{"formula": "HfNi2O4", "sg": "P1", "xc": "r²SCAN+U", "density [g/cm³]": 7.91, "energy above competing phases [meV/atom]": 89}
{"formula": "NiAs2S4", "sg": "P21/c", "xc": "r²SCAN+rVV10", "largest atomic moment [μB]": 0.45, "magnetisation [T]": 0.00, "size of the spin polarisation at Fermi level [%]": 0.00, "lead of parallel spins over the best other order [meV per magnetic atom]": -7.7}
{"formula": "NiTcSi2", "sg": "P2_1", "xc": "DFT (r2SCAN)", "density [g/cm³]": 7.15, "energy above competing phases [meV/atom]": 81, "cohesive energy [eV/atom]": 5.53, "states at Fermi level [per eV per atom]": 0.63}
{"formula": "S", "sg": "P2_1/c", "xc": "r²SCAN+D4", "formation energy [eV per atom]": 0.06, "observed": "S (monoclinic, P21/c): formation enthalpy 0.297 kJ/mol (298 K, relative to orthorhombic sulfur)"}
{"formula": "IrCo2B", "sg": "Pnma", "xc": "a learned potential, on a structure that the potential relaxed and DFT didn't", "volume by a learned potential, on a structure that it relaxed and DFT didn't [Å³ per atom]": 10.25, "formation energy by a learned potential, on a structure that it relaxed and DFT didn't [eV per atom]": -0.149, "energy above rivals by a learned potential, on a structure that it relaxed and DFT didn't [meV per atom]": 35}
{"formula": "InBiO3", "sg": "R3c", "xc": "DFT (r2SCAN)", "magnetic moment [μB per atom]": 0.00}
{"formula": "1T-TiSe2", "xc": "PBEsol+DMFT at 600 K with a fixed double counting, paramagnetic", "paramagnet's gap by DMFT [eV]": 0.0, "mass enhancement by DMFT": 1.12, "electronic heat capacity coefficient γ by DMFT, per formula unit [mJ/(mol K²)]": 1.6, "largest instantaneous local moment along one axis by DMFT [μB]": 1.47, "paramagnet's largest lasting local moment along one axis by DMFT [μB]": 0.05, "observed": "band gap 0.07 eV (1T, normal state (1x1x1), 300 K, earlier equilibrium experiments)"}
{"formula": "Co3Mg3Sc2", "sg": "P-3m1", "xc": "DFT (r2SCAN)", "remark": "the magnetic order is undecided", "largest atomic moment [μB]": 1.77, "magnetisation [T]": 0.27, "size of the spin polarisation at Fermi level [%]": 30, "lead of parallel spins over the best other order [meV per magnetic atom]": 0.0}
{"formula": "AgKF4", "sg": "Cmcm", "xc": "hybrid DFT (HSE06)", "calculated band gap [eV]": 4.17}
{"formula": "Ac2CuFeO6", "sg": "I4/m", "xc": "r²SCAN+U", "formation energy [eV per atom]": -2.58}
{"formula": "Ga2FeTe5", "sg": "Pmma", "xc": "r²SCAN+rVV10", "volume [Å³ per atom]": 29.3}
{"formula": "GaSc3O4", "sg": "R3", "xc": "DFT (r2SCAN)", "formation energy [eV per atom]": -3.21}
{"formula": "MoCa3O5", "sg": "P2_1/c", "xc": "DFT (r2SCAN)", "volume [Å³ per atom]": 13.5}
{"formula": "rock-salt RbF", "xc": "DFT (r2SCAN)", "volume [Å³ per atom]": 22.4, "observed": "volume 22.43 Å³/atom (diffraction)"}
{"formula": "Tl2TiO5", "sg": "Pnma", "case": "(101) surface, against: water", "xc": "G₀W₀@r²SCAN, with the vacuum from r²SCAN", "ionisation energy by G0W0 [eV]": 7.42, "electron affinity by G0W0 [eV]": 5.76}
{"formula": "SnPb2CaTe2Se2", "sg": "P4/mmm", "xc": "r²SCAN+rVV10", "formation energy [eV per atom]": -0.87}
{"formula": "Fe2SiO4", "sg": "I-42d", "xc": "a test of r²SCAN's magnetic order (no splitting calculated)", "remark": "not an altermagnet", "mean altermagnetic splitting in HSE06 [eV]": 0.000}
{"formula": "Sr2TaP2", "sg": "P4/nmm", "xc": "DFT (r2SCAN)", "volume [Å³ per atom]": 26.1}
{"formula": "AgHFNO3 (111) surface", "sg": "P2_12_12_1", "xc": "DFT (r2SCAN)", "remark": "perhaps lowered by a distortion", "surface energy [J/m²]": 0.20}
{"formula": "Cs5InTe3", "sg": "P1", "xc": "DFT (r2SCAN)", "magnetic moment [μB per atom]": 0.00}
{"formula": "Ca2(BO3)F", "sg": "Pnma", "case": "ion: F, by: vacancy, directions: 1", "xc": "a learned potential (on structures that it relaxed and DFT didn't)", "migration barrier for F by vacancies along the easiest path, by a learned potential [eV]": 0.74}
{"formula": "ReInBaO6", "sg": "P-31c", "xc": "r²SCANh", "formation energy [eV per atom]": -2.09}
{"formula": "Sn2CaSe4F2", "sg": "C2/m", "xc": "DFT (r2SCAN)", "density [g/cm³]": 4.78, "energy above competing phases [meV/atom]": 130, "cohesive energy [eV/atom]": 3.84}
{"formula": "Ba2Ir2S5", "sg": "P-1", "xc": "DFT (r2SCAN)", "magnetic moment [μB per atom]": 0.00}